DFT results

Task: estimate the r2SCAN result for TiVCN (P3m1, No. 156).
Answer: resistivity times mean free path, ρλ (mean over directions) 21.12 10⁻¹⁶ Ω m², resistivity times mean free path, ρλ (in the basal plane) 28.58 10⁻¹⁶ Ω m², resistivity times mean free path, ρλ (along c) 13.87 10⁻¹⁶ Ω m², Poisson's ratio (Hill average) 0.282, longitudinal speed of sound in a polycrystal 9.411 km/s and transverse speed of sound in a polycrystal 5.184 km/s

Q: What does PBEsol give for the Ru-Ir-Ag-Cu compound RuIrAgCu (P3m1, No. 156)?
A: The resistivity times mean free path, ρλ (mean over directions) is 7.283 10⁻¹⁶ Ω m², the resistivity times mean free path, ρλ (in the basal plane) is 5.891 10⁻¹⁶ Ω m², the resistivity times mean free path, ρλ (along c) is 13.80 10⁻¹⁶ Ω m², the Poisson's ratio (Hill average) is 0.321, the longitudinal speed of sound in a polycrystal is 4.947 km/s and the transverse speed of sound in a polycrystal is 2.538 km/s.

Q: What does PBEsol give for the zirconium ruthenium nitride ZrRuN (P4/nmm, No. 129)?
A: The resistivity times mean free path, ρλ (mean over directions) is 9.887 10⁻¹⁶ Ω m², the resistivity times mean free path, ρλ (in the basal plane) is 7.280 10⁻¹⁶ Ω m² and the resistivity times mean free path, ρλ (along c) is 34.81 10⁻¹⁶ Ω m².

Task: estimate the PBEsol result for the Au-Ag-Sn compound AuAg2Sn (P-3m1, No. 164).
Answer: resistivity times mean free path, ρλ (mean over directions) 8.754 10⁻¹⁶ Ω m², resistivity times mean free path, ρλ (in the basal plane) 8.150 10⁻¹⁶ Ω m², resistivity times mean free path, ρλ (along c) 10.28 10⁻¹⁶ Ω m², Poisson's ratio (Hill average) 0.395, longitudinal speed of sound in a polycrystal 3.326 km/s and transverse speed of sound in a polycrystal 1.384 km/s

Q: What does PBEsol give for Ti2CO (R-3m)?
A: The resistivity times mean free path, ρλ (mean over directions) is 8.402 10⁻¹⁶ Ω m², the resistivity times mean free path, ρλ (in the basal plane) is 6.568 10⁻¹⁶ Ω m², the resistivity times mean free path, ρλ (along c) is 19.02 10⁻¹⁶ Ω m², the Poisson's ratio (Hill average) is 0.247, the longitudinal speed of sound in a polycrystal is 9.126 km/s and the transverse speed of sound in a polycrystal is 5.288 km/s.

Task: estimate the r2SCAN result for the tantalum tungsten nitride TaWN (P3m1, No. 156).
Answer: resistivity times mean free path, ρλ (mean over directions) 6.469 10⁻¹⁶ Ω m², resistivity times mean free path, ρλ (in the basal plane) 6.985 10⁻¹⁶ Ω m², resistivity times mean free path, ρλ (along c) 5.636 10⁻¹⁶ Ω m², Poisson's ratio (Hill average) 0.389, longitudinal speed of sound in a polycrystal 5.062 km/s and transverse speed of sound in a polycrystal 2.155 km/s

Task: estimate the PBEsol result for the Pt-Cu-Al compound PtCuAl (P3m1, No. 156).
Answer: resistivity times mean free path, ρλ (mean over directions) 8.172 10⁻¹⁶ Ω m², resistivity times mean free path, ρλ (in the basal plane) 8.445 10⁻¹⁶ Ω m², resistivity times mean free path, ρλ (along c) 7.678 10⁻¹⁶ Ω m², Poisson's ratio (Hill average) 0.344, longitudinal speed of sound in a polycrystal 4.679 km/s and transverse speed of sound in a polycrystal 2.284 km/s

Task: estimate the r2SCAN result for the Na-Cu compound NaCu2 (P6/mmm, No. 191).
Answer: resistivity times mean free path, ρλ (mean over directions) 12.24 10⁻¹⁶ Ω m², resistivity times mean free path, ρλ (in the basal plane) 9.854 10⁻¹⁶ Ω m², resistivity times mean free path, ρλ (along c) 23.77 10⁻¹⁶ Ω m², Poisson's ratio (Hill average) 0.298, longitudinal speed of sound in a polycrystal 3.464 km/s and transverse speed of sound in a polycrystal 1.859 km/s

Task: estimate the PBEsol result for TiTaIr2 (P4/mmm).
Answer: resistivity times mean free path, ρλ (mean over directions) 10.18 10⁻¹⁶ Ω m², resistivity times mean free path, ρλ (in the basal plane) 8.616 10⁻¹⁶ Ω m², resistivity times mean free path, ρλ (along c) 15.95 10⁻¹⁶ Ω m², Poisson's ratio (Hill average) 0.326, longitudinal speed of sound in a polycrystal 4.995 km/s and transverse speed of sound in a polycrystal 2.539 km/s

Q: What does PBEsol give for the Al-Ru compound AlRu (P63/mmc, No. 194) (on the lattice of AlCu)?
A: The resistivity times mean free path, ρλ (mean over directions) is 6.660 10⁻¹⁶ Ω m², the resistivity times mean free path, ρλ (in the basal plane) is 9.332 10⁻¹⁶ Ω m², the resistivity times mean free path, ρλ (along c) is 4.235 10⁻¹⁶ Ω m², the Poisson's ratio (Hill average) is 0.294, the longitudinal speed of sound in a polycrystal is 7.091 km/s and the transverse speed of sound in a polycrystal is 3.833 km/s.
Experiment gives unstrained AlRu (Pm-3m) a Poisson's ratio of 0.28 (polycrystal, experimental column of Table 8).

Task: estimate the PBEsol result for the Nb-Ru-Rh-Al compound NbRuRhAl (P4mm, No. 99).
Answer: resistivity times mean free path, ρλ (mean over directions) 10.43 10⁻¹⁶ Ω m², resistivity times mean free path, ρλ (in the basal plane) 9.993 10⁻¹⁶ Ω m², resistivity times mean free path, ρλ (along c) 11.43 10⁻¹⁶ Ω m², Poisson's ratio (Hill average) 0.321, longitudinal speed of sound in a polycrystal 6.122 km/s and transverse speed of sound in a polycrystal 3.141 km/s

Q: What does PBEsol give for TiVB2 (P4/mmm)?
A: The resistivity times mean free path, ρλ (mean over directions) is 8.506 10⁻¹⁶ Ω m², the resistivity times mean free path, ρλ (in the basal plane) is 8.573 10⁻¹⁶ Ω m², the resistivity times mean free path, ρλ (along c) is 8.376 10⁻¹⁶ Ω m², the Poisson's ratio (Hill average) is 0.260, the longitudinal speed of sound in a polycrystal is 8.834 km/s and the transverse speed of sound in a polycrystal is 5.028 km/s.

Q: What does PBEsol give for VWCP (R3m)?
A: The resistivity times mean free path, ρλ (mean over directions) is 12.33 10⁻¹⁶ Ω m², the resistivity times mean free path, ρλ (in the basal plane) is 10.86 10⁻¹⁶ Ω m², the resistivity times mean free path, ρλ (along c) is 16.89 10⁻¹⁶ Ω m², the Poisson's ratio (Hill average) is 0.300, the longitudinal speed of sound in a polycrystal is 6.338 km/s and the transverse speed of sound in a polycrystal is 3.387 km/s.

Task: estimate the PBEsol result for the Rh-Ir-Al compound RhIrAl2 (P4/mmm, No. 123).
Answer: resistivity times mean free path, ρλ (mean over directions) 19.12 10⁻¹⁶ Ω m², resistivity times mean free path, ρλ (in the basal plane) 18.88 10⁻¹⁶ Ω m², resistivity times mean free path, ρλ (along c) 19.61 10⁻¹⁶ Ω m², Poisson's ratio (Hill average) 0.300, longitudinal speed of sound in a polycrystal 5.816 km/s and transverse speed of sound in a polycrystal 3.106 km/s

Q: What does r2SCAN give for D022 titanium trialuminide (I4/mmm, No. 139)?
A: The resistivity times mean free path, ρλ (mean over directions) is 14.38 10⁻¹⁶ Ω m², the resistivity times mean free path, ρλ (in the basal plane) is 14.04 10⁻¹⁶ Ω m², the resistivity times mean free path, ρλ (along c) is 15.11 10⁻¹⁶ Ω m², the Poisson's ratio (Hill average) is 0.172, the longitudinal speed of sound in a polycrystal is 8.459 km/s and the transverse speed of sound in a polycrystal is 5.324 km/s.
When it is measured, the Poisson's ratio is 0.196 (ultrasonic pulse echo).

Q: What does PBEsol give for lutetium monosulfide (Fm-3m, No. 225) (on the lattice of LaS)?
A: The resistivity times mean free path, ρλ (mean over directions) is 10.82 10⁻¹⁶ Ω m².

Task: estimate the r2SCAN result for the tantalum niobium silicide TaNbSi (P3m1, No. 156).
Answer: resistivity times mean free path, ρλ (mean over directions) 14.31 10⁻¹⁶ Ω m², resistivity times mean free path, ρλ (in the basal plane) 12.71 10⁻¹⁶ Ω m², resistivity times mean free path, ρλ (along c) 19.10 10⁻¹⁶ Ω m², Poisson's ratio (Hill average) 0.386, longitudinal speed of sound in a polycrystal 4.813 km/s and transverse speed of sound in a polycrystal 2.073 km/s

Q: What does r2SCAN give for AgCuTi (P3m1)?
A: The resistivity times mean free path, ρλ (mean over directions) is 9.280 10⁻¹⁶ Ω m², the resistivity times mean free path, ρλ (in the basal plane) is 7.902 10⁻¹⁶ Ω m², the resistivity times mean free path, ρλ (along c) is 14.25 10⁻¹⁶ Ω m², the Poisson's ratio (Hill average) is 0.396, the longitudinal speed of sound in a polycrystal is 4.368 km/s and the transverse speed of sound in a polycrystal is 1.810 km/s.

Task: estimate the PBEsol result for the Ru-Pt compound Ru2Pt (P-3m1, No. 164).
Answer: resistivity times mean free path, ρλ (mean over directions) 4.709 10⁻¹⁶ Ω m², resistivity times mean free path, ρλ (in the basal plane) 3.880 10⁻¹⁶ Ω m², resistivity times mean free path, ρλ (along c) 8.220 10⁻¹⁶ Ω m², Poisson's ratio (Hill average) 0.267, longitudinal speed of sound in a polycrystal 5.882 km/s and transverse speed of sound in a polycrystal 3.315 km/s

Q: What does r2SCAN give for the Ru-Rh-Ag compound Ru2RhAg (P3m1, No. 156)?
A: The resistivity times mean free path, ρλ (mean over directions) is 6.011 10⁻¹⁶ Ω m², the resistivity times mean free path, ρλ (in the basal plane) is 4.831 10⁻¹⁶ Ω m², the resistivity times mean free path, ρλ (along c) is 11.76 10⁻¹⁶ Ω m², the Poisson's ratio (Hill average) is 0.312, the longitudinal speed of sound in a polycrystal is 5.462 km/s and the transverse speed of sound in a polycrystal is 2.856 km/s.

Q: What does r2SCAN give for NbIr (P4/mmm)?
A: The resistivity times mean free path, ρλ (mean over directions) is 5.970 10⁻¹⁶ Ω m², the resistivity times mean free path, ρλ (in the basal plane) is 5.814 10⁻¹⁶ Ω m², the resistivity times mean free path, ρλ (along c) is 6.309 10⁻¹⁶ Ω m², the Poisson's ratio (Hill average) is 0.323, the longitudinal speed of sound in a polycrystal is 5.311 km/s and the transverse speed of sound in a polycrystal is 2.716 km/s.

Q: What does PBEsol give for ZrGa2Al (Fm-3m) (on the lattice of ZrCu2Al)?
A: The resistivity times mean free path, ρλ (mean over directions) is 6.970 10⁻¹⁶ Ω m².

Task: estimate the PBEsol result for the Ni-Cu-Al compound NiCuAl2 (P4/mmm, No. 123).
Answer: resistivity times mean free path, ρλ (mean over directions) 10.10 10⁻¹⁶ Ω m², resistivity times mean free path, ρλ (in the basal plane) 9.945 10⁻¹⁶ Ω m², resistivity times mean free path, ρλ (along c) 10.41 10⁻¹⁶ Ω m², Poisson's ratio (Hill average) 0.311, longitudinal speed of sound in a polycrystal 6.373 km/s and transverse speed of sound in a polycrystal 3.337 km/s

Q: What does r2SCAN give for the Ti-Ag-Al compound TiAgAl2 (P4/mmm, No. 123)?
A: The resistivity times mean free path, ρλ (mean over directions) is 13.91 10⁻¹⁶ Ω m², the resistivity times mean free path, ρλ (in the basal plane) is 17.07 10⁻¹⁶ Ω m², the resistivity times mean free path, ρλ (along c) is 10.15 10⁻¹⁶ Ω m², the Poisson's ratio (Hill average) is 0.265, the longitudinal speed of sound in a polycrystal is 6.166 km/s and the transverse speed of sound in a polycrystal is 3.489 km/s.

Task: estimate the r2SCAN result for the Ni-Cu-Al compound NiCuAl (P3m1, No. 156).
Answer: resistivity times mean free path, ρλ (mean over directions) 8.734 10⁻¹⁶ Ω m², resistivity times mean free path, ρλ (in the basal plane) 9.110 10⁻¹⁶ Ω m², resistivity times mean free path, ρλ (along c) 8.067 10⁻¹⁶ Ω m², Poisson's ratio (Hill average) 0.327, longitudinal speed of sound in a polycrystal 5.829 km/s and transverse speed of sound in a polycrystal 2.957 km/s

Task: estimate the PBEsol result for NbMoCN (P3m1, No. 156).
Answer: resistivity times mean free path, ρλ (mean over directions) 29.59 10⁻¹⁶ Ω m², resistivity times mean free path, ρλ (in the basal plane) 26.72 10⁻¹⁶ Ω m², resistivity times mean free path, ρλ (along c) 37.70 10⁻¹⁶ Ω m², Poisson's ratio (Hill average) 0.230, longitudinal speed of sound in a polycrystal 8.758 km/s and transverse speed of sound in a polycrystal 5.189 km/s

Task: estimate the r2SCAN result for the Ir-Rh-Ag compound IrRhAg2 (P3m1, No. 156).
Answer: resistivity times mean free path, ρλ (mean over directions) 8.079 10⁻¹⁶ Ω m², resistivity times mean free path, ρλ (in the basal plane) 6.666 10⁻¹⁶ Ω m², resistivity times mean free path, ρλ (along c) 14.03 10⁻¹⁶ Ω m², Poisson's ratio (Hill average) 0.334, longitudinal speed of sound in a polycrystal 4.417 km/s and transverse speed of sound in a polycrystal 2.204 km/s

Task: estimate the PBEsol result for the aluminum zirconium carbide AlZrC2 (R-3m, No. 166).
Answer: resistivity times mean free path, ρλ (mean over directions) 7.805 10⁻¹⁶ Ω m², resistivity times mean free path, ρλ (in the basal plane) 7.398 10⁻¹⁶ Ω m², resistivity times mean free path, ρλ (along c) 8.770 10⁻¹⁶ Ω m², Poisson's ratio (Hill average) 0.318, longitudinal speed of sound in a polycrystal 7.802 km/s and transverse speed of sound in a polycrystal 4.030 km/s

Q: What does r2SCAN give for IrCuAl (P3m1)?
A: The resistivity times mean free path, ρλ (mean over directions) is 10.72 10⁻¹⁶ Ω m², the resistivity times mean free path, ρλ (in the basal plane) is 9.864 10⁻¹⁶ Ω m², the resistivity times mean free path, ρλ (along c) is 12.98 10⁻¹⁶ Ω m², the Poisson's ratio (Hill average) is 0.312, the longitudinal speed of sound in a polycrystal is 5.125 km/s and the transverse speed of sound in a polycrystal is 2.677 km/s.

Q: What does PBEsol give for HfNbC2 (P-3m1)?
A: The resistivity times mean free path, ρλ (mean over directions) is 12.84 10⁻¹⁶ Ω m², the resistivity times mean free path, ρλ (in the basal plane) is 11.41 10⁻¹⁶ Ω m², the resistivity times mean free path, ρλ (along c) is 17.12 10⁻¹⁶ Ω m², the Poisson's ratio (Hill average) is 0.246, the longitudinal speed of sound in a polycrystal is 6.807 km/s and the transverse speed of sound in a polycrystal is 3.951 km/s.

Task: estimate the r2SCAN result for WCo2Al (P4/mmm).
Answer: resistivity times mean free path, ρλ (mean over directions) 13.28 10⁻¹⁶ Ω m², resistivity times mean free path, ρλ (in the basal plane) 12.66 10⁻¹⁶ Ω m², resistivity times mean free path, ρλ (along c) 14.73 10⁻¹⁶ Ω m², Poisson's ratio (Hill average) 0.244, longitudinal speed of sound in a polycrystal 6.331 km/s and transverse speed of sound in a polycrystal 3.683 km/s

Task: estimate the PBEsol result for the palladium gold tin antimonide PdAuSnSb (P3m1, No. 156).
Answer: resistivity times mean free path, ρλ (mean over directions) 11.51 10⁻¹⁶ Ω m², resistivity times mean free path, ρλ (in the basal plane) 10.18 10⁻¹⁶ Ω m², resistivity times mean free path, ρλ (along c) 15.58 10⁻¹⁶ Ω m², Poisson's ratio (Hill average) 0.370, longitudinal speed of sound in a polycrystal 3.711 km/s and transverse speed of sound in a polycrystal 1.684 km/s